MnFe2Al (P4/mmm) by r²SCAN (remark: doubtful) -> volume 13 Å³/atom
Sc2GeO5 (C2/c), -2% uniaxial strain along [010] by PET-OMat-S (machine-learned potential) -> volume 13 Å³/atom [expt.: unstrained Sc2GeO5 (C2/c): volume = 12.69 Å³/atom (diffraction)]
CuAlTe2 (copper aluminum ditelluride) (Pmn2_1) by SevenNet-0 (machine-learned potential) -> volume 28 Å³/atom
Zr3NiLiCuAl3 (P-62c), at 12 GPa by r²SCAN -> volume 15 Å³/atom
C6H6In2F2O4 (P-1), under 0.5 GPa by rVV10 -> volume 11 Å³/atom
Sb3Ga3N5As (P3m1), at 2 GPa by r²SCAN+D3(BJ) -> volume 17 Å³/atom
Cl1 Cs3 F5 Rh1 (Cm) by vdW-DF-cx -> volume 25 Å³/atom
Ba1 Cu2 P2 (I4/mmm), +2.4% (100) biaxial strain by r²SCAN -> volume 20 Å³/atom
VPd2 (Immm), -2% biaxial strain in the (010) plane by HSE06 -> volume 14 Å³/atom [expt.: unstrained VPd2 (Immm): volume = 14.18 Å³/atom (diffraction)]
ordered TiS1.5Te0.5 (P3m1) by LDA+SOC -> volume 19 Å³/atom
Sr3Sc2O5Te (P4/mmm) by PBEsol -> volume 17 Å³/atom
Ag1 Cd1 F1 Se1 (P4/nmm) by optB88-vdW -> volume 18 Å³/atom
Na4In4As3P (P1) by PET-OMAD-S (machine-learned potential) -> volume 26 Å³/atom
Na3 Ni1 O2 (P4_2/mnm), ferromagnetic by PBEsol -> volume 15 Å³/atom
zinc-blende BeS (F-43m), -1% biaxial strain in the (001) plane by HSE06 -> volume 14 Å³/atom
Be1 Mg1 S6 Zn4 (Cm) by HSE06 -> volume 19 Å³/atom